Computed values

1. Ti2NiAl9 (space group P-1): r2SCAN V/N 15.3 Å³ per atom
2. Cl5 Ga1 Na4 (space group C2/m): OFR2 V/N 22.0 Å³ per atom
3. Cs2NbO3F (space group I4mm): SevenNet-0 (machine-learned potential) V/N 19.7 Å³ per atom
4. Hf2GaSi3 (space group R-3m): PET-OMAD-S (machine-learned potential) V/N 15.4 Å³ per atom
5. Ga1 Hf1 Mg1 Zn1 (space group Pmmm), biaxially strained by +0.75% in the (010) plane: MACE-MPA-0 (machine-learned potential) V/N 17.9 Å³ per atom
6. CdI2-type silicon disulfide: r2SCAN+rVV10 V/N 18.3 Å³ per atom [measured: SiS2 (I-42d): volume 21.34 Å³/atom (diffraction)]
7. 8H-SiC (space group P63mc), at 2 GPa: r2SCAN V/N 10.2 Å³ per atom [measured: SiC (8-layer polytype, P63mc) at ambient pressure: volume 10.34 Å³/atom (diffraction)]
8. In5 La1 Ru1 (space group P4/mmm): HSE06 V/N 24.1 Å³ per atom
9. Cd1 Pb2 Se4 Sn1 (space group R3m), [0001] axis strained uniaxially by +1.6%: PBEsol V/N 26.4 Å³ per atom
10. As1 Au4 Ca4 P3 (space group Imm2): optB88-vdW V/N 21.7 Å³ per atom
11. Sn1 Ti3 (space group Pm-3m): r2SCAN V/N 17.9 Å³ per atom
12. Ba2MgBi2 (space group Cmc21): SevenNet-l3i5 (machine-learned potential) V/N 42.3 Å³ per atom